[r2SCAN] RhSbS [Pca21], 300 K: cutoff frequency for 50% of the phonon heat transport in 100 nm grains = 86 cm⁻¹, cutoff frequency for 90% of the phonon heat transport in 100 nm grains = 147 cm⁻¹
[r²SCAN+U] VCa5O6 [C2/m], 600 K: a-axis κph within one 100 nm crystallite = 5.7 W/m-K, lattice thermal conductivity along the b axis within a single 100 nm grain = 5.3 W/m-K, c-axis lattice thermal conductivity of a single 100 nm grain = 5.7 W/m-K
[HSE06 with spin–orbit coupling] Cd5OS4 [I-4m2], n-type carriers: Seebeck coefficient at 900 K and a carrier concentration of 1e+18 cm⁻³ = -414 uV/K, Seebeck coefficient at 900 K and a carrier concentration of 1e+19 cm⁻³ = -224 uV/K, Seebeck coefficient at 900 K and a carrier concentration of 1e+20 cm⁻³ = -78 uV/K
[r2SCAN] Ba2InSbS5 [Cmc21]: powder SHG coefficient = 4.88 pm/V, largest nonlinear optical coefficient d with fundamental and second harmonic polarised in the same direction = 7.13 pm/V, Miller's ratio = 0.030 pm/V
[r²SCAN+rVV10] ZnBi2F12 [P-1]: mean on-site force constant Φii of Bi = 626 N/m, mean on-site force constant Φii of Zn = 167 N/m, mean on-site force constant Φii of F = 132 N/m
[r²SCAN+rVV10] MgTe [P42/mnm]: cell volume per atom = 34.8 Å^3/atom [measured: MgTe (P63mc): volume = 32.42 Å³/atom (diffraction)]
[r²SCAN with spin–orbit coupling] Pd3Pb2S2 [R-3m], holes (remark: The undoped crystal's own electrons and holes change the coefficient by 10 μV/K or more up to 10²¹ per cm³ at 300 K, up to 10²¹ at 600 K and up to 10²¹ at 900 K, and the second set's often at heavier doping and lower temperature too. Those values, of which some even have their sign reversed, hang on the overlap, and on giving electrons and holes the same relaxation time. r2SCAN can close a real gap): Seebeck coefficient at 900 K and a carrier concentration of 1e+18 cm⁻³ = -38 uV/K, Seebeck coefficient at 900 K and a carrier concentration of 1e+19 cm⁻³ = -38 uV/K, Seebeck coefficient at 900 K and a carrier concentration of 1e+20 cm⁻³ = -35 uV/K, Seebeck coefficient at 900 K and a carrier concentration of 1e+21 cm⁻³ = -4 uV/K
[r2SCAN] CuMgSe2O8 [P21/c], 300 K: lattice heat conductivity = 4.3 W/m-K, lattice thermal conductivity κ_pure of isotopically pure material = 4.3 W/m-K, phonon thermal conductivity κph in grains of size 100 nm = 3.1 W/m-K, lattice contribution to the thermal diffusivity = 1.8 mm²/s, volumetric heat capacity at constant volume = 2.37 MJ/(m³ K), anharmonic linewidth/frequency (heat-capacity-weighted, %) = 2.1
[r²SCAN+U+rVV10] CdCl2-type CoCl2 [R-3m], 600 K: lattice contribution to the thermal conductivity parallel to a = 3.8 W/m-K, κL along b = 3.8 W/m-K, c-axis phonon thermal conductivity kph = 0.64 W/m-K
[r2SCAN] LaIr2 [Fd-3m]: superconducting transition temperature for μ* = 0.10 = 0.00 K, superconducting transition temperature for μ* = 0.16 = 0.00 K
[r2SCAN] CoAsS [P213] (remark: signs depend on the cell's orientation): ionic contribution to the Pockels coefficient r41 = 0.04 pm/V
[r²SCAN+U] FeVSbO6 [P42nm]: magnetic moment = 0.00 μ_B/atom